First-principles data

Task: estimate the DFT-PBEsol result for wurtzite beryllium oxide (space group P63mc).
Answer: mean atomic volume 6.8 Å³ per atom
As measured, BeO (P63mc) has a volume of 6.90 Å³/atom (diffraction).

Q: What does SCAN give for cubic CsGeBr3 (space group Pm-3m)?
A: The mean atomic volume is 33.6 Å³ per atom.

Task: estimate the DFT-PBEsol result for tetragonal NbAs (niobium arsenide) (space group I41md).
Answer: mean atomic volume 17.2 Å³ per atom
Experimentally, it has a volume of 17.39 Å³/atom (diffraction).

Task: estimate the DFT-PBE result for tetragonal TiCuAl2 (space group P4/mmm).
Answer: mean atomic volume 14.8 Å³ per atom

Q: What does PET-MAD-S 1.6 (machine-learned potential) give for tetragonal CsNaS (space group P4/nmm) (at 1 GPa)?
A: The mean atomic volume is 28.7 Å³ per atom.
Measurements on CsNaS (P4/nmm) at ambient pressure find a volume of 30.43 Å³/atom (diffraction).

Task: estimate the DFT (LDA) result for tetragonal MgPbSe2 (space group P4/mmm).
Answer: mean atomic volume 24.2 Å³ per atom

Task: estimate the DFT-PBEsol result for rock-salt BaSe (space group Fm-3m) (+1% biaxial strain in the (001) plane).
Answer: mean atomic volume 35.9 Å³ per atom
In experiments on unstrained BaSe (Fm-3m), the volume is 35.94 Å³/atom (diffraction).

Q: What does revPBE give for rhombohedral SnCdSe2 (space group R-3m)?
A: The mean atomic volume is 26.8 Å³ per atom.